First-principles data

AlNOZn (P3m1)
functional: r²SCAN
D_calc: 4.63 g/cm^3
formation energy with respect to competing phases: 6 meV per atom
E_coh: 4.86 eV/atom

In2P4SnZn (I-42m)
functional: r²SCAN
D_calc: 4.62 g/cm^3
formation energy with respect to competing phases: 8 meV per atom
E_coh: 3.20 eV/atom

CdO4Sc2 (Fd-3m)
functional: a model fitted to full electron-phonon transport (PBEsol, on bands fitted to HSE06's)
maximum n-type power factor (direction-averaged, from a model fitted to full matrix elements): 5.0 μW/(cm K²)

Fe3Co7 (P4/mmm), (111) surface
functional: r²SCAN+rVV10
surface energy: 3.10 J/m²

Cu4HgIn (F-43m)
functional: r²SCAN
ΔH_f: 0.05 eV/atom

Fe3GaC (R-3m)
functional: r²SCAN
modulus of rigidity: 79 GPa
modulus of elasticity: 203 GPa

F5KTe (Pbcm)
functional: G0W0 with spin-orbit coupling
theoretical energy gap: 9.10 eV

Al10MgO16 (R3m)
functional: r²SCAN
lattice contribution to the thermal conductivity at room temperature, maximized over direction (Boltzmann equation, r2SCAN functional): 26.06 W m-1 K-1

tetragonal zircon BiVO4 (I41/amd)
functional: r²SCAN
κ_L along a at room temperature (BTE, r2SCAN): 1.57 W m-1 K-1
BTE-calculated b-direction phonon thermal conductivity κ_ph at room temperature in r2SCAN: 1.57 W m-1 K-1
κ_L,c(300 K) from DFT (r2SCAN) + phonon BTE: 2.53 W m-1 K-1
r2SCAN BTE mean free path Λ_50 at 50% thermal conductivity accumulation at room temperature: 4.0 nm
direction-averaged phonon thermal conductivity of the isotopically pure crystal at room temperature from the Boltzmann transport equation with r2SCAN: 1.89 W m-1 K-1
four-phonon (4ph) share of scattering among the phonons responsible for heat transport at room temperature from the Peierls–Boltzmann equation in r2SCAN: 17.9 %
experiment: BiVO4 (C2/c): thermal conductivity 1.74 W/(m K) (polycrystal, 96% dense, 295 K, laser flash diffusivity with DSC heat capacity)

SrLu2O4 (Cmcm), temperature: 300
functional: HSE
HSE06 κ_ph(300 K) along the crystallographic c axis from the Peierls–Boltzmann equation: 5.91 W m-1 K-1

Na3NbO4 (Pmn21)
functional: r²SCAN+U
ΔH_f: -2.47 eV/atom

Cu2MgSnSe4 (I-4)
functional: r²SCANh
theoretical minimum direct energy gap: 0.94 eV
theoretical energy gap including spin-orbit interaction: 0.90 eV
D_calc: 5.08 g/cm^3
formation energy with respect to competing phases: 3 meV per atom
experiment: Cu2MgSnSe4 (tetragonal, I-42m): density 5.188 g/cm³ (polycrystal, directly measured)

Ni2Tb2Zn(013) slab (Immm), no spin
functional: r²SCAN
surface energy: 1.34 J/m²

HfCrSi (Pnma)
functional: r²SCAN
net magnetic moment μ: 0.00 μB/atom

O6PdV2 (C2/c)
functional: r²SCAN+U
bulk modulus: 59 GPa

CuMg2AlSe4 (Pmn21)
functional: r²SCAN
average volume per atom: 23.9 Å^3/atom

ErInO3 (P63cm)
functional: r²SCANh
remark: without LO-TO splitting
highest phonon wavenumber at q = 0 (without LO–TO splitting): 659 cm^-1

Na4GaAl2Ge3O12Br (Cc), (11-1) surface
functional: r²SCAN
surface energy: 1.14 J/m²

Cd3SeS2 (Cmc21)
functional: r²SCAN+rVV10
net magnetic moment μ: 0.00 μB/atom

InMoO3 (P-1)
functional: r²SCAN
largest atomic magnetic moment: 0.77 μB
magnetisation μ_0M: 0.00 T
energy by which FM order is favored over the best competing order: -7 meV per magnetic atom

Sc6Sb5Te (P4/mmm)
functional: r²SCAN
ΔH_f: -1.17 eV/atom

TiCrSi4 (P2)
functional: r²SCAN
ΔH_f: -0.34 eV/atom

CuIn3Zr5 (P-62m)
functional: r²SCAN
modulus of rigidity: 51 GPa
modulus of elasticity: 131 GPa

CdNpO4 (Cmmm)
functional: r²SCAN
lowest Γ-point optical vibrational wavenumber: 86 cm^-1